Computed values

With WC, we obtain for Zn3MgO4 [P-43m] ([001] axis strained uniaxially by -3%) a calculated E_g of 1.31 eV. As measured, Mg0.25Zn0.75O (alloy, wurtzite, P63mc) has a band gap of 3.8 eV (film, 300 K, optical absorption). With HSE06, we obtain for Ru5Ni [P-6m2] (+2.4% uniaxial strain along [1-100]) a calculated E_g of 0.00 eV. With revPBE0, we obtain for GaAlNP [P1] a calculated E_g of 0.70 eV. Calculations on Al2Ga3As5 [R3m] with r2SCAN yield a calculated E_g of 1.28 eV. Experiment gives Al0.40Ga0.60As (alloy, F-43m) a band gap of 1.92 eV (film, 296 K, band-edge photoluminescence peak energy, composition by AES). Calculations on SnAg2BaS2Se2 [C2] ((001) plane strained biaxially by +2%) with TM yield a calculated E_g of 0.41 eV. With r2SCAN, we obtain for SnSi3 [Pmmn] (-4.5% uniaxial strain along [010], other dimensions held) a calculated E_g of 0.31 eV. With r2SCAN+SOC, we obtain for Au2ScMg [P63/mmc] a calculated E_g of 0.00 eV. Calculations on Pb2SrBr5Cl [Cm] with r2SCAN+D3(BJ) yield a calculated E_g of 3.82 eV. With r2SCAN, we obtain for CdBeGe2Sb4 [I-4] a calculated E_g of 0.15 eV. Calculations on AlGa2NP2 [Imm2] with rSCAN yield a calculated E_g of 0.79 eV. Calculations on Be2SiGeP3Sb [P1] with HSE06 yield a calculated E_g of 1.03 eV. With LDA, we obtain for hcp Fe ((11-20) plane strained biaxially by -1.5%) a calculated E_g of 0.00 eV. In the lab, unstrained Fe (phase not stated) shows a band gap of 0 eV (a metal, no gap). With DD-r2SCANH, we obtain for GaInSc2N4 [P3m1] ([0001] axis strained uniaxially by +1.6%) a calculated E_g of 2.61 eV. With vdW-DF-cx, we obtain for Cd3MgB8 [P6/mmm] a calculated E_g of 0.00 eV. With r2SCAN, we obtain for InGaY3N5 [Imm2] a calculated E_g of 1.09 eV. Calculations on CaMg2BN3 [P63/mmc] with optB88-vdW yield a calculated E_g of 0.00 eV.